First-principles data

With GGA-PBEsol, we obtain for MgYHgTl [F-43m, no. 216] a volume of 23.3 Å³/atom.
Calculations on Cd2Si2SbAs3 [C2] with HSE06 hybrid DFT yield a volume of 25.4 Å³/atom.
With r2SCAN meta-GGA, we obtain for Ga4NbVP2O16 [I-4] a volume of 17.3 Å³/atom.
Calculations on PdFe₅Pt [Cm, no. 8] with SevenNet-0 (machine-learned potential) yield a volume of 12.8 Å³/atom.
With GGA-PBEsol, we obtain for α-Al a volume of 16.2 Å³/atom. Experimentally, it has a volume of 16.41 Å³/atom (diffraction).
With TPSS, we obtain for GeC7 [Cm] a volume of 7.3 Å³/atom.
Calculations on Fr₂PoCl₄Br₂ [I4/mmm, no. 139] with r2SCAN meta-GGA yield a volume of 36.3 Å³/atom.
Calculations on B₅N₄P [I-4m2, no. 119] with GGA-PBEsol yield a volume of 6.9 Å³/atom.
With HSE06 hybrid DFT, we obtain for La₂Ru₂Ga [C2/c, no. 15] a volume of 21.9 Å³/atom.
With MACE-MPA-0 (machine-learned potential), we obtain for NiAl2 [C2/m] a volume of 13.6 Å³/atom.
Calculations on La₂Ni₂Zn [C2/m, no. 12] with OFR2 yield a volume of 19.7 Å³/atom.
With HSE06 hybrid DFT, we obtain for La3Y5Bi4As2Te2 [Cm] a volume of 30.8 Å³/atom.